MACE-MPA-0 (machine-learned potential) run on La2PbSnO6 [P4/mmm] finished: lowest optical phonon frequency at Γ (imaginary shown as negative) = -243.4 cm^-1
PBEsol run on manganese gold nickel germanide MnAuNiGe [F-43m, cubic] finished: lowest optical phonon frequency at Γ (imaginary shown as negative) = 79.02 cm^-1
LDA run on Ga3SbAs2 [P3m1] finished: lowest optical phonon frequency at Γ (imaginary shown as negative) = 44.90 cm^-1
PET-OMAD-S (machine-learned potential) run on InGaNSb [Pm] finished: lowest optical phonon frequency at Γ (imaginary shown as negative) = 40.81 cm^-1
PBE run on 2H-SiC, biaxially strained by -0.5% in the (0001) plane finished: lowest optical phonon frequency at Γ (imaginary shown as negative) = 257.0 cm^-1, ε∞ (isotropic average) = 7.059; vs measured: unstrained SiC (P63mc): electronic permittivity = 6.84 (along c, long-wavelength limit of Cauchy fit to measured indices)
PBEsol run on AlBN2 [P3m1, trigonal], at p = 4 GPa finished: lowest optical phonon frequency at Γ (imaginary shown as negative) = 301.0 cm^-1, ε∞ (isotropic average) = 4.921
PBE run on In2Al2AsSb3 [R3m, rhombohedral] finished: lowest optical phonon frequency at Γ (imaginary shown as negative) = 29.17 cm^-1
PET-OMat-S (machine-learned potential) run on Y-Hf-Co-Hg compound Y3Hf3CoHg2 [Amm2, orthorhombic] finished: lowest optical phonon frequency at Γ (imaginary shown as negative) = 37.79 cm^-1
PET-OMat-S (machine-learned potential) run on TiNbCN [P3m1, trigonal] finished: lowest optical phonon frequency at Γ (imaginary shown as negative) = 177.3 cm^-1
PBE+D3(BJ) run on tin chloride SnCl4 [P2/c, monoclinic] finished: lowest optical phonon frequency at Γ (imaginary shown as negative) = 42.33 cm^-1, ε∞ (isotropic average) = 3.479, directionally averaged long-wavelength refractive index = 1.865
PBE+D3(BJ) run on hcp Ag, biaxially strained by +1.5% in the (0001) plane finished: lowest optical phonon frequency at Γ (imaginary shown as negative) = 77.62 cm^-1
PBEsol run on ordered Hf0.5Ti0.5O2 [Pmc21, orthorhombic] finished: lowest optical phonon frequency at Γ (imaginary shown as negative) = 28.58 cm^-1, ε∞ (isotropic average) = 3.693, directionally averaged long-wavelength refractive index = 1.922; vs measured: Hf0.5Ti0.5O2 (orthorhombic, Pbcn): refractive index = 2.08 (film, at 550 nm, as deposited, XPS Hf:Ti 0.48:0.52)
PBEsol run on magnesium sulfide MgS [P63mc, hexagonal] finished: lowest optical phonon frequency at Γ (imaginary shown as negative) = 59.65 cm^-1
r2SCAN run on GaAlNP [P3m1, trigonal] finished: lowest optical phonon frequency at Γ (imaginary shown as negative) = 79.49 cm^-1
PBE run on GaScO3 [I4/mcm] finished: lowest optical phonon frequency at Γ (imaginary shown as negative) = -364.4 cm^-1
EAM (force field) run on Ti-Cu-Al compound TiCu3Al8 [C222, orthorhombic] (remark: doubtful: it relaxed to a cell whose proportions differ from the given one's by over 8%) finished: lowest optical phonon frequency at Γ (imaginary shown as negative) = -60.56 cm^-1
PBE run on rock salt LiBr, sheared by +3.6% between the [001] and [110] axes finished: lowest optical phonon frequency at Γ (imaginary shown as negative) = 138.6 cm^-1, ε∞ (isotropic average) = 3.416, directionally averaged long-wavelength refractive index = 1.848; vs measured: unstrained LiBr (Fm-3m): electronic permittivity = 3.2 (from n squared); unstrained LiBr (NaCl type, Fm-3m): refractive index = 1.784 (at 589 nm, 291 K)
SevenNet-l3i5 (machine-learned potential) run on CaNdZnTaO6 [F-43m, cubic] finished: lowest optical phonon frequency at Γ (imaginary shown as negative) = -257.2 cm^-1
PET-OMat-S (machine-learned potential) run on CdZnO2 [R3m], at 6 GPa finished: lowest optical phonon frequency at Γ (imaginary shown as negative) = 54.63 cm^-1
PET-OMat-S (machine-learned potential) run on copper manganese oxide CuMn4O8 [R-3m, rhombohedral] finished: lowest optical phonon frequency at Γ (imaginary shown as negative) = -132.2 cm^-1
LDA run on cadmium chloride CdCl2, two-dimensional (2D) nanosheet, -0.8% equibiaxial in-plane strain finished: lowest optical phonon frequency at Γ (imaginary shown as negative) = 131.8 cm^-1
PBE+D3(BJ) run on InTe [P-6m2] finished: lowest optical phonon frequency at Γ (imaginary shown as negative) = 17.17 cm^-1
PBE+D3(BJ) run on Mg2BiBr [R3m] finished: lowest optical phonon frequency at Γ (imaginary shown as negative) = 33.68 cm^-1
SevenNet-l3i5 (machine-learned potential) run on Ni-Co-Al compound Ni5Co3Al8 [Pmmm, orthorhombic] finished: lowest optical phonon frequency at Γ (imaginary shown as negative) = 92.42 cm^-1